Calculated properties

Ag₂HgGeSe₄ (I-4)
functional: HSE06
E_form: -0.31 eV per atom

Pd₂Cl₅F₃ (Cm), ε_biax = -3.6% in the (001) plane
functional: HSE06
calculated band gap Eg: 1.24 eV

MoS3 (Imma), -2% biaxial strain in the (001) plane
functional: GFN1-xTB (tight binding)
remark: without LO-TO splitting
top zone-centre optical mode: 429 cm^-1

Sc₃Zn₂Ga (P-3m1), ε_biax = -1.6% in the (0001) plane
functional: HSE06
calculated band gap Eg: 0.00 eV

Sr₂Li₂SSeF₂ (P4mm)
functional: PBEsol
remark: doubtful
mh* (harmonic average over directions): 0.798 m_e

Ba2AlNbO6 (Fm-3m), -1.2% uniaxial strain along [111]
functional: rMS-RPBEl
E_strain: 1.938 meV per atom
uniaxial stress (tension positive): -3.687 GPa

Ga4AlP4Sb (Imm2), -2% biaxial strain in the (001) plane
functional: MACE-MPA-0 (machine-learned potential)
lowest optical-branch frequency at the BZ center (negative for an imaginary mode): 64.74 cm^-1

Cs₂ThSnS₄ (P2/m)
functional: PBEsol
cell volume per atom: 30.5 Å^3/atom

Hf₄ZnC₂P (P-6m2)
functional: AM05
density of states within about 0.2 eV of the Fermi energy: 0.515 states/eV per atom

BaCu₂Te₂ (P-3m1)
functional: BEEF-vdW
calculated Eg (direct): 0.776 eV

Ca3Ag2Al (P4/mmm)
functional: r2SCAN+SOC
E_form: -0.26 eV per atom

ZnIn₂SnO₆ (R-3)
functional: r2SCAN
mh* (harmonic average over directions): 1.559 m_e

Ba2RuZnO6 (Fm-3m), +2% uniaxial strain along [111]
functional: HSE06
remark: not the ground state
magnetization M: 0.20 Bohr magnetons per atom

Nb₂RuNi (P4/mmm)
functional: PBEsol
remark: without LO-TO splitting
top zone-centre optical mode: 258 cm^-1

Co4NiPtGa6 (I4/mmm), at 15 GPa
functional: PBEsol
remark: without LO-TO splitting
top zone-centre optical mode: 326 cm^-1

cubic Si₃N₄
functional: PET-OMat-S (machine-learned potential)
E_form: -1.01 eV per atom
lab value: formation enthalpy -776 kJ/mol (powder, oxide melt drop solution calorimetry)